Calculated properties

At the PBEsol level, cubic B1 Nb1 O4 (F-43m) shows a V/N of 18 Å3/atom. As measured, B1 Nb1 O4 (I41/amd) has a volume of 8.81 Å³/atom (diffraction).

According to r2SCAN+rVV10, trigonal F1 Ga1 S1 (P3m1) has a V/N of 19 Å3/atom.

At the LDA level, CaPdAl6 (P4/mmm) shows a V/N of 19 Å3/atom.

At the r2SCAN level, α-germanium monotelluride (R3m) (-0.5% (0001) biaxial strain) shows a V/N of 28 Å3/atom. In the lab, unstrained GeTe (Fm-3m) shows a volume of 27.16 Å³/atom (diffraction).